Simulation summary

orthorhombic ordered K0.75Li0.25Ge (space group Pnma, #62) | mBJ | theoretical smallest valence-to-conduction band gap at the same k-point 1.849 eV
α-LiGaO2 (space group R-3m, #166) | mBJ | theoretical smallest valence-to-conduction band gap at the same k-point 6.249 eV [measured: LiGaO2 (Pna21): band gap = 5.6 eV (powder, optical band gap)]
vacancy-ordered double perovskite Rb2PtCl6 (space group Fm-3m, #225), lattice fixed to that of Cs2PtCl6 | GW (G0W0 from PBE) | theoretical smallest valence-to-conduction band gap at the same k-point 4.475 eV
hexagonal Rb5AgTe3 (space group P-62m, #189), under 1 GPa | GLLB-SC | theoretical smallest valence-to-conduction band gap at the same k-point 3.647 eV
orthorhombic ordered SnS0.5Se0.5 (space group Pmn2_1, #31), +3% (010) biaxial strain | HSE06 | theoretical smallest valence-to-conduction band gap at the same k-point 1.495 eV
lonsdaleite Ge, +0.75% (0001) biaxial strain | HSE06 | theoretical smallest valence-to-conduction band gap at the same k-point 0.240 eV
Y2OSe2, ultrathin sheet, lattice fixed to that of Bi2OSe2 | PBE | theoretical smallest valence-to-conduction band gap at the same k-point 0.549 eV
sellaite (MgF2), +2% (001) biaxial strain | GW (G0W0 from PBE) | theoretical smallest valence-to-conduction band gap at the same k-point 10.99 eV [measured: unstrained MgF2 (P42/mnm): band gap = 12.0 eV]
orthorhombic Al2SiO5 (space group Cmcm, #63) | HSE06+D4 | theoretical smallest valence-to-conduction band gap at the same k-point 7.561 eV [measured: Al2SiO5 (Pnma): band gap = 9.1 eV (single crystal, XPS valence edge plus core-level electron energy loss onset)]
BaCuTeF (space group P4/nmm) | HSE03 | theoretical smallest valence-to-conduction band gap at the same k-point 1.622 eV [measured: band gap = 2.3 eV]
orthorhombic ordered Hf0.25Ti0.75O2 (space group Pmmm, #47) | LAK | theoretical smallest valence-to-conduction band gap at the same k-point 2.318 eV
monoclinic PbCd6HgSe8 (space group Pm, #6), +0.5% (001) biaxial strain | HSE06@PBE | theoretical smallest valence-to-conduction band gap at the same k-point 1.526 eV